GGA-PBE predicts that CaF2-type platinum dialuminide (+1.6% biaxial strain in the (110) plane) has an electronic DOS in a window of about ±0.2 eV centered on the Fermi energy of 0.401 states/eV per atom, a mean carrier speed at the Fermi energy of 9.715 10⁵ m/s, a strain-induced change in total energy of 4.717 meV atom⁻¹ and a mean biaxial stress (tension positive) of 2.321 GPa. GGA-PBEsol gives rock-salt HfN (Fm-3m) (-1.2% biaxial strain in the (110) plane) an electronic DOS in a window of about ±0.2 eV centered on the Fermi energy of 0.297 states/eV per atom, a mean carrier speed at the Fermi energy of 10.97 10⁵ m/s, a direction-averaged Drude plasma frequency of 9.399 eV, a direction-averaged resistivity scaling figure of merit (ρ_0λ) of 6.416 10⁻¹⁶ Ω m², a strain-induced change in total energy of 5.868 meV atom⁻¹ and a mean biaxial stress (tension positive) of -6.924 GPa. As measured, HfN (Fm-3m) has a plasma energy of 7.3 eV (film, 295 K, Drude-Lorentz fit to published optical spectra). GGA-PBEsol predicts that hcp Zn (P63/mmc) (-1.2% biaxial strain in the (0001) plane) (remark: doubtful: the average over energy may be far from the value at the Fermi level itself, and can even change the other way) has an electronic DOS in a window of about ±0.2 eV centered on the Fermi energy of 0.203 states/eV per atom. GGA-PBEsol predicts that LaNi2P2 (No. 139) has an electronic DOS in a window of about ±0.2 eV centered on the Fermi energy of 0.365 states/eV per atom, a G_H of 85.91 GPa, a Young's modulus E in the Hill approximation of 213.8 GPa, a c11 of 270.6 GPa, a c12 of 79.44 GPa and a c13 of 96.51 GPa. vdW-DF gives anti-NiAs-type niobium nitride an electronic DOS in a window of about ±0.2 eV centered on the Fermi energy of 0.210 states/eV per atom and a mean carrier speed at the Fermi energy of 4.110 10⁵ m/s. GGA-PBEsol gives B1 hafnium carbide (-3% uniaxial strain along [001]) an electronic DOS in a window of about ±0.2 eV centered on the Fermi energy of 0.138 states/eV per atom, a direction-averaged Drude plasma frequency of 3.579 eV, a ħω_p,ab of 3.600 eV, an intraband plasma energy for polarisation parallel to the c axis of 3.536 eV, a direction-averaged resistivity scaling figure of merit (ρ_0λ) of 27.60 10⁻¹⁶ Ω m² and an in-plane ρλ product of 27.01 10⁻¹⁶ Ω m². AM05 predicts that beryllium (No. 194) has an electronic DOS in a window of about ±0.2 eV centered on the Fermi energy of 0.076 states/eV per atom, a direction-averaged Drude plasma frequency of 5.824 eV, a ħω_p,ab of 6.221 eV, an intraband plasma energy for polarisation parallel to the c axis of 4.936 eV, a direction-averaged resistivity scaling figure of merit (ρ_0λ) of 18.28 10⁻¹⁶ Ω m² and an in-plane ρλ product of 16.41 10⁻¹⁶ Ω m². GGA-PBEsol gives NbMoCSi (P3m1) (on the lattice of WMoCSi) an electronic DOS in a window of about ±0.2 eV centered on the Fermi energy of 0.705 states/eV per atom, a mean carrier speed at the Fermi energy of 2.715 10⁵ m/s, a direction-averaged Drude plasma frequency of 3.736 eV, a ħω_p,ab of 3.648 eV, an intraband plasma energy for polarisation parallel to the c axis of 3.906 eV and a direction-averaged resistivity scaling figure of merit (ρ_0λ) of 10.70 10⁻¹⁶ Ω m². r²SCAN gives B2 YZn (Pm-3m) (-2% biaxial strain in the (001) plane) an electronic DOS in a window of about ±0.2 eV centered on the Fermi energy of 0.902 states/eV per atom, a mean carrier speed at the Fermi energy of 3.636 10⁵ m/s, a direction-averaged Drude plasma frequency of 4.424 eV, a ħω_p,ab of 4.272 eV, an intraband plasma energy for polarisation parallel to the c axis of 4.714 eV and a direction-averaged resistivity scaling figure of merit (ρ_0λ) of 11.58 10⁻¹⁶ Ω m². LDA predicts that MgAg2In (No. 225) has an electronic DOS in a window of about ±0.2 eV centered on the Fermi energy of 0.202 states/eV per atom and a mean carrier speed at the Fermi energy of 13.99 10⁵ m/s. LDA predicts that Ag3Al (No. 225) has an electronic DOS in a window of about ±0.2 eV centered on the Fermi energy of 0.265 states/eV per atom and a mean carrier speed at the Fermi energy of 13.39 10⁵ m/s. r²SCAN predicts that TiAgCuW (No. 99) has an electronic DOS in a window of about ±0.2 eV centered on the Fermi energy of 0.544 states/eV per atom, a mean carrier speed at the Fermi energy of 4.222 10⁵ m/s and a DOS spin polarization near E_F of 4.09 %. GGA-PBE gives RhIrAl2 (No. 123) an electronic DOS in a window of about ±0.2 eV centered on the Fermi energy of 0.300 states/eV per atom, a mean carrier speed at the Fermi energy of 4.390 10⁵ m/s, a G_H of 95.70 GPa, a Young's modulus E in the Hill approximation of 249.7 GPa, a c11 of 309.4 GPa and a c12 of 161.2 GPa. rSCAN gives CoGa3 (No. 123) an electronic DOS in a window of about ±0.2 eV centered on the Fermi energy of 0.432 states/eV per atom and a mean carrier speed at the Fermi energy of 6.887 10⁵ m/s. GGA-PBE gives LiTiTe2 (No. 164) an electronic DOS in a window of about ±0.2 eV centered on the Fermi energy of 0.454 states/eV per atom, a mean carrier speed at the Fermi energy of 2.921 10⁵ m/s, a DOS spin polarization near E_F of 23.81 % and a maximum site-projected spin moment of 0.946 μB. r²SCAN gives TiMoCu2 (No. 187) an electronic DOS in a window of about ±0.2 eV centered on the Fermi energy of 0.903 states/eV per atom, a direction-averaged Drude plasma frequency of 5.264 eV, a ħω_p,ab of 5.534 eV, an intraband plasma energy for polarisation parallel to the c axis of 4.680 eV, a direction-averaged resistivity scaling figure of merit (ρ_0λ) of 7.952 10⁻¹⁶ Ω m² and an in-plane ρλ product of 7.116 10⁻¹⁶ Ω m².